Simulation summary

crystal; symmetry; system; measured; functional; remark; result
LiSc2Pt2; P4/mbm; -; -; r²SCAN; -; volume per atom 18.6 Å3/atom
Ag4Ba4Si2Te9; Pbam, #55; -; -; r2SCAN+rVV10; -; "G 20 GPa; modulus of elasticity 51 GPa"
Y7HoO12; I212121, #24; -; -; HSE06; 4f levels left out; calculated smallest direct gap 5.67 eV
Al2SrSiO3N2; P212121, #19; -; -; r²SCAN; -; lattice thermal conductivity along the most conductive direction at room temperature (BTE, r2SCAN) 3.11 W m⁻¹ K⁻¹
Sc3Se2S2; C2/m, #12; (31-1)-oriented surface; -; r2SCAN+rVV10; -; surface energy σ 0.66 J/m2
CaGeO3; P-1; -; -; r²SCAN; without LO-TO splitting; maximum zone-center phonon frequency (no LO-TO splitting) 834 1/cm
Sc2GeTe4; R-3m, #166; -; -; G₀W₀@r2SCAN, before the exciton; -; calculated G₀W₀ quasiparticle gap (excitonic effects neglected) 1.37 eV
pyrite-type GeN2; Pa-3, #205; -; -; r²SCAN; -; calculated smallest direct gap 3.32 eV
SrAg2GeS4; I222; -; SrAg2GeS4 (tetragonal Ag2BaGeS4 type, I-42m): band gap = 1.73 eV (powder, diffuse reflectance); HSE06; -; "calculated smallest direct gap 1.65 eV; calculated fundamental gap including spin–orbit effects 1.41 eV"
Ba2SbBr; R-3m, #166; -; -; derived from AMSET without the carriers' screening of phonons (r2SCAN's bands fitted to HSE06's, with spin-orbit coupling), and from the phonons' Boltzmann equation (r2SCAN+rVV10); -; figure of merit zT at 900 K and optimal hole doping, with κ_l scaled from its 300 K value 0.278
InGeTe3; P-31m; -; InGeTe3 (R-3): thermal conductivity = 0.75 W/(m K) (polycrystal, 95% dense, 295 K, laser flash); r2SCAN+rVV10; -; "c-axis κ_lat at room temperature from first-principles Boltzmann transport (r²SCAN) 0.76 W m⁻¹ K⁻¹; phonon MFP at 50% of cumulative κ_L at room temperature from the Boltzmann transport equation with r2SCAN 35.7 nm; 4-phonon to total scattering rate ratio for heat-carrying modes (phonon BTE, r2SCAN, 300 K) 7.7 %; lattice thermal conductivity along the most conductive direction at room temperature (dispersion-corrected r2SCAN) 2.3 W m⁻¹ K⁻¹"
MoV3O6; R3, #146; -; -; r2SCAN+U+rVV10, with HSE06's ε∞; -; static dielectric constant ε_0 16.1